PBE+D3(BJ) predicts that ordered Na0.5Li0.5S (#156) (-1.5% (0001) biaxial strain) has a m_h* (harmonic average over directions) of 1.418 m_e. vdW-DF-cx gives TlPb2 (P6/mmm) (remark: doubtful: differences from other cells or methods may come from unequal k-meshes, smearings or other settings) a lowest zone-center optical phonon frequency (negative if imaginary) of -28.65 cm-1. DFT-PBEsol predicts that Cd3Se2Te (#156) (+1% (0001) biaxial strain) has a lowest zone-center optical phonon frequency (negative if imaginary) of 27.05 cm-1. r2SCAN+D3(BJ) predicts that ordered GaP0.5As0.5 (#46) (remark: doubtful: it includes the strain energy of another functional's geometry) has an E − E(P-4m2 ordering) of 0.755 meV per atom. GFN1-xTB (tight binding) predicts that ordered Sn0.25Si0.75C (#215) (uniaxial [111] strain of -0.5%) has an atomic volume of 11.7 Å^3/atom. DFT-PBEsol predicts that TiPtSi (Pnma) (+2% biaxial strain in the (010) plane, other dimensions held) has a lowest zone-center optical phonon frequency (negative if imaginary) of 71.73 cm-1. DFT-r2SCAN predicts that PbZn4SeTe4 (#160) (at the lattice parameters of PbCd4SeTe4) has a theoretical electronic band gap of 0.55 eV. DFT-PBE gives Fe3Ni3AlSb (#38) (+0.75% (001) biaxial strain) an average DOS within approximately ±0.2 eV of the Fermi level of 0.799 states/eV per atom, an electron spin polarization in an energy window around E_F of -32.27 % and a maximum local spin moment of 2.047 μ_B. GLLB-SC gives corundum-type Ga2O3 (uniaxial [0001] strain of -1%) a theoretical E_g (direct) of 5.109 eV. In the lab, unstrained Ga2O3 (α (corundum), R-3c) shows a smallest direct gap of 5.3 eV. DFT-PBEsol gives B2 LiAu (+1% (111) biaxial strain) a theoretical electronic band gap of 0.00 eV. revPBE+D3(BJ)-ATM predicts that rock-salt LaSb (Fm-3m) (+1.5% biaxial strain in the (001) plane, other dimensions held) has a strain-induced change in total energy of 7.146 meV per atom and a direction-averaged in-plane stress σ_ip (positive for tension) of 2.174 GPa. DFT-PBEsol predicts that Sn3SSe2 (#65) has a distance from selenium to the furthest atom in its first coordination sphere of 3.023 Å. DFT-r2SCAN predicts that ordered Ta0.5Nb0.5P (#25) (Pmm2 configuration, 38% heteroatomic pairs) has an atomic volume of 15.8 Å^3/atom. DFT-PBEsol gives Zn3Ag5 (#6) an average DOS within approximately ±0.2 eV of the Fermi level of 0.275 states/eV per atom. Tersoff (force field) gives ordered Si0.5Ge0.5 (#53) a modulus of rigidity (Hill average) of 55.41 GPa and an aggregate Young's modulus Y (VRH) of 136.9 GPa. SevenNet-0 (machine-learned potential) gives AuO2 (#63) (remark: doubtful: it includes the strain energy of another functional's geometry) a formation energy per atom of 0.19 eV/atom. DFT-PBE predicts that In3GaN4 (Pm) (-2% biaxial strain in the (001) plane) has an atomic volume of 14.6 Å^3/atom. DFT-PBE gives Sr4As2O (I4/mmm) a theoretical E_g (direct) of 1.272 eV. DFT-r2SCAN predicts that FePdCo2 (#139) (-2.4% (001) biaxial strain) has a net magnetic moment μ of 1.76 μ_B/atom. DFT-r2SCAN gives hexagonal NiSb (initial structure: P63/mmc) an atomic volume of 17.1 Å^3/atom. As measured, it has a volume of 17.28 Å³/atom (diffraction). PET-OMAD-S (machine-learned potential) predicts that HfZr2NbN4 (Cmmm) has a bulk modulus of 259 GPa. DFT-r2SCAN gives cubic CaRuO3 (Pm-3m) an average DOS within approximately ±0.2 eV of the Fermi level of 0.227 states/eV per atom, an electron spin polarization in an energy window around E_F of -67.12 % and a maximum local spin moment of 1.478 μ_B. r2SCAN+rVV10 predicts that B1-MoN (remark: doubtful: it includes the strain energy of another functional's geometry) has an energy relative to the NiAs-type phase of 408.8 meV per atom. PBE+rVV10L gives HfWO4 (#123) a formation energy per atom of -2.49 eV/atom. DFT-PBEsol predicts that α-Fe has an atomic volume of 10.8 Å^3/atom. In the lab, it shows a volume of 11.78 Å³/atom (diffraction). SCAN predicts that LaFeO3 (#167) (at 3 GPa) has an average DOS within approximately ±0.2 eV of the Fermi level of 0.311 states/eV per atom, an electron spin polarization in an energy window around E_F of -46.81 % and a maximum local spin moment of 3.505 μ_B. In the lab, LaFeO3 (Pnma) shows an ordered moment of 4.4 μB (for Fe, at 110 K, by neutron diffraction, on a polycrystal). DFT (LDA) predicts that CdGeSe2 (#99) has an atomic volume of 21.5 Å^3/atom. GFN1-xTB (tight binding) gives ordered Hf0.5Ti1.5CN (#25) (uniaxial [010] strain of +1.5%) an atomic volume of 10.0 Å^3/atom. HSE06@PBE predicts that ZnCdTe2 (P3m1) has a theoretical E_g (direct) of 1.340 eV. DFT-r2SCAN predicts that GeTi3O8 (#47) has a formation energy per atom of -2.98 eV/atom. PET-OMat-S (machine-learned potential) predicts that α-Si3N4 (#159) has an atomic volume of 10.7 Å^3/atom. Measurements on it find a volume of 10.49 Å³/atom (diffraction). SevenNet-0 (machine-learned potential) gives Cu2InAlO4 (P2/m) (remark: without LO-TO splitting) an ω_max(Γ) of 670 cm-1.